Calculations on rocksalt YSb (#225) with RPBE yield a rigidity modulus μ of the isotropic aggregate of 33.7 GPa, an isotropic modulus of elasticity E of 84.3 GPa, a polycrystalline Poisson's ratio ν of 0.250, an elastic stiffness constant C11 of 133 GPa, an elastic stiffness constant C12 of 18.0 GPa and an elastic stiffness constant C13 of 18.0 GPa. With HSE06+D3, we obtain for filled skutterudite CeFe4P12 a rigidity modulus μ of the isotropic aggregate of 158 GPa, an isotropic modulus of elasticity E of 367 GPa, a polycrystalline Poisson's ratio ν of 0.163, an elastic stiffness constant C11 of 409 GPa, an elastic stiffness constant C12 of 67.6 GPa and an elastic stiffness constant C13 of 67.6 GPa. Calculations on MgAl2O4 spinel (#227) with PBE0 yield a rigidity modulus μ of the isotropic aggregate of 107 GPa, an isotropic modulus of elasticity E of 272 GPa, a polycrystalline Poisson's ratio ν of 0.275, an elastic stiffness constant C11 of 284 GPa, an elastic stiffness constant C12 of 161 GPa and an elastic stiffness constant C13 of 161 GPa. Experiment gives MgAl2O4 (Fd-3m) a shear modulus of 106 GPa (294 K, impulse excitation of vibration), a Young's modulus of 237.9 GPa (spinel, ceramic, about 5% porosity, sintered), a Poisson's ratio of 0.26 (spinel, polycrystal), a C11 of 282.9 GPa (spinel, single crystal, MHz ultrasonics) and a C12 of 154 GPa (spinel, 298 K). Calculations on CoP3 skutterudite with PBE+U yield a rigidity modulus μ of the isotropic aggregate of 114 GPa, an isotropic modulus of elasticity E of 271 GPa, a polycrystalline Poisson's ratio ν of 0.187, an elastic stiffness constant C11 of 306 GPa, an elastic stiffness constant C12 of 63.6 GPa and an elastic stiffness constant C13 of 63.6 GPa. Calculations on Li2GeO3 (#36) with r2SCAN yield a rigidity modulus μ of the isotropic aggregate of 44.9 GPa, an isotropic modulus of elasticity E of 112 GPa, a polycrystalline Poisson's ratio ν of 0.252, an elastic stiffness constant C11 of 135 GPa, an elastic stiffness constant C12 of 46.7 GPa and an elastic stiffness constant C13 of 48.8 GPa. With r²SCAN+rVV10, we obtain for alpha-quartz-type GaAsO4 a rigidity modulus μ of the isotropic aggregate of 22.5 GPa, an isotropic modulus of elasticity E of 56.9 GPa, a polycrystalline Poisson's ratio ν of 0.265, an elastic stiffness constant C11 of 57.0 GPa, an elastic stiffness constant C12 of 25.3 GPa and an elastic stiffness constant C13 of 26.0 GPa. When GaAsO4 (P3121) is measured, the C11 is 59.3 GPa (by Brillouin spectroscopy, on a single crystal) and the C12 is 21.1 GPa (single crystal, Brillouin spectroscopy). Calculations on ZrB12 (#225) with vdW-DF-cx yield a rigidity modulus μ of the isotropic aggregate of 203 GPa, an isotropic modulus of elasticity E of 472 GPa, a polycrystalline Poisson's ratio ν of 0.162, an elastic stiffness constant C11 of 430 GPa, an elastic stiffness constant C12 of 134 GPa and an elastic stiffness constant C13 of 134 GPa. When it is measured, the C11 is 443 GPa (low-temperature measurement) and the C12 is 129 GPa (low-temperature measurement). Calculations on C15 ZrCr2 (Fd-3m) with r²SCAN+D3 yield a rigidity modulus μ of the isotropic aggregate of 59.0 GPa, an isotropic modulus of elasticity E of 139 GPa and a polycrystalline Poisson's ratio ν of 0.181. With rev-vdW-DF2, we obtain for Co3Al2Si3O12 (Ia-3d) a rigidity modulus μ of the isotropic aggregate of 87.0 GPa, an isotropic modulus of elasticity E of 224 GPa, a polycrystalline Poisson's ratio ν of 0.286, an elastic stiffness constant C11 of 295 GPa, an elastic stiffness constant C12 of 114 GPa and an elastic stiffness constant C13 of 114 GPa. With B3LYP, we obtain for EuMnO3 (#62) a rigidity modulus μ of the isotropic aggregate of 70.7 GPa, an isotropic modulus of elasticity E of 181 GPa, a polycrystalline Poisson's ratio ν of 0.280, an elastic stiffness constant C11 of 161 GPa, an elastic stiffness constant C12 of 121 GPa and an elastic stiffness constant C13 of 71.0 GPa. With rev-vdW-DF2, we obtain for zinc-blende BP (F-43m) a rigidity modulus μ of the isotropic aggregate of 162 GPa, an isotropic modulus of elasticity E of 365 GPa, a polycrystalline Poisson's ratio ν of 0.128, an elastic stiffness constant C11 of 340 GPa, an elastic stiffness constant C12 of 75.5 GPa and an elastic stiffness constant C13 of 75.5 GPa. As measured, it has a shear modulus of 136 GPa, a Young's modulus of 324 GPa, a Poisson's ratio of 0.19, a C11 of 315 GPa (293 K) and a C12 of 100 GPa (293 K). Calculations on zincite (ZnO) with vdW-DF2 yield a rigidity modulus μ of the isotropic aggregate of 42.9 GPa, an isotropic modulus of elasticity E of 115 GPa, a polycrystalline Poisson's ratio ν of 0.335, an elastic stiffness constant C11 of 176 GPa, an elastic stiffness constant C12 of 92.3 GPa and an elastic stiffness constant C13 of 77.7 GPa. When ZnO (P63mc) is measured, the shear modulus is 45.6 GPa (polycrystal, 298 K, density 5700 kg/m3, read from graph), the Young's modulus is 123.5 GPa (ceramic, pore-free), the Poisson's ratio is 0.353 (wurtzite, single crystal, average computed from measured stiffnesses), the C11 is 210 GPa (single crystal), the C12 is 121.1 GPa (single crystal) and the C13 is 104.6 GPa (single crystal).